Formula & Symmetry & Case & Method & Remark & Calculated E$_g$^dir [eV] & lab value \\
\hline
ordered W$_{0.5}$Mo$_{0.5}$S$_2$ & P$\bar{6}$m2 & -2% biaxial strain in the (0001) plane & HSE06 & - & 2.436 & unstrained W0.5Mo0.5S2 (alloy, P63/mmc): smallest direct gap = 1.86 eV (300 K, A exciton transition energy, exciton binding not added) \\
tetragonal barium metatitanate & - & at 2 GPa & SCAN & - & 2.606 & BaTiO3 (tetragonal, P4mm) at ambient pressure: smallest direct gap = 3.13 eV (single crystal, 298 K, from k^2 extrapolation, optical absorption edge) \\
HgMg$_2$SeTe$_2$ & P3m1 & - & revPBE & - & 0.508 & - \\
Ba$_3$B$_2$As$_4$ & P2$_1$2$_1$2$_1$ & +2% biaxial strain in the (010) plane & PBE & - & 1.475 & - \\
ScYAlN$_3$ & P3m1 & - & PBE0 & - & 3.284 & - \\
ordered In$_{0.25}$Ga$_{0.75}$Te & P3m1 & -1% uniaxial strain along [1-100] & HSE06@PBE & - & 0.902 & - \\
CuAu-ordered AlGaAs2 & P-4m2 & - & r2SCAN0 & - & 2.802 & - \\
wurtzite InP & P63mc & - & LAK & - & 1.395 & InP (P63mc): band gap = 1.42 eV (nanostructure, 300 K, photoluminescence) \\
HgP$_4$ & P4$_1$2$_1$2 & - & HSE06@PBE & - & 1.094 & - \\
Zn3SSeTe & P3m1 & +0.75% biaxial strain in the (0001) plane & GW (G₀W₀@PBE) & - & 0.865 & - \\
Na$_2$La$_2$Si$_3$O$_{10}$ & I4/mmm & - & PBE0 & - & 6.102 & - \\
titanium orthosilicate & Cmmm & - & HSE03 & - & 2.361 & - \\
KLaTi$_2$O$_6$ & Fm$\bar{3}$m & - & B3LYP & - & 3.623 & - \\
ordered AlSe$_{0.5}$S$_{0.5}$ & P$\bar{6}$m2 & - & r2SCAN+D3(BJ) & - & 2.727 & - \\
Sc2InGaO6 & R3 & - & HSEsol & - & 5.024 & - \\
Ga2InN3 & P3m1 & - & GW (G₀W₀@PBE) & - & 1.134 & - \\
CaPdCl$_6$ & R$\bar{3}$ & - & PW91 & - & 1.184 & - \\
Ca3ZrTi2O9 & P4/mmm & - & PBE0 & - & 4.154 & - \\
cubic dicopper selenide & - & - & PBEsol0 & doubtful: the run may have ended in a false, metastable or unconverged electronic or spin state & 0.580 & band gap = 1.2 eV (fluorite, 300 K, direct, uncertain) \\
NbS$_2$Cl$_2$ & - & two-dimensional crystal & LDA & - & 1.645 & - \\
ordered Ba$_{0.5}$Sr$_{0.5}$TiO$_3$ & Fm$\bar{3}$m & -1.5% uniaxial strain along [111] & PBEsol & - & 1.756 & Ba0.5Sr0.5TiO3 (alloy, Pm-3m): smallest direct gap = 3.96 eV (film, optical transmittance) \\
ordered Hf$_{0.5}$Zr$_{0.5}$GeO$_4$ & I$\bar{4}$m2 & - & PBE & - & 4.106 & - \\
LuGaO$_3$ & P6$_3$/mmc & +2.25% shear strain between [0001] and [11-20] & HSE06@PBE & - & 4.267 & - \\
ordered AlAs$_{0.875}$Sb$_{0.125}$ & Pmm2 & - & HSE06@PBE & - & 1.683 & - \\
La$_2$YLuO$_6$ & Pm & - & WC & - & 4.176 & - \\
SnS2 & I-42d & - & revPBE & - & 1.938 & SnS2 (P-3m1): smallest direct gap = 2.88 eV (optical measurement) \\
ordered Ge$_{0.375}$Si$_{0.625}$ & Amm2 & -1% biaxial strain in the (100) plane & PBEsol & - & 0.401 & - \\
ordered KCl$_{0.75}$Br$_{0.25}$ & Pmmm & -1.2% biaxial strain in the (010) plane & GW (G₀W₀@PBE) & - & 7.396 & - \\
ordered Mg$_{0.375}$Zn$_{0.625}$O & P3m1 & +1.5% shear strain between [11-20] and [0001] & PBE & - & 1.292 & - \\
ordered Mg$_{0.5}$Zn$_{0.5}$O & R$\bar{3}$m & -2.4% uniaxial strain along [1-100] & PBEsol & - & 2.851 & Mg0.5Zn0.5O (alloy, P63mc): band gap = 4.5 eV (film) \\
PAsO$_4$ & Pnma & -2.4% biaxial strain in the (001) plane, other dimensions held & r2SCAN+rVV10 & - & 5.378 & - \\
NaAlS$_2$ & I4$_1$/amd & - & LDA & - & 2.527 & - \\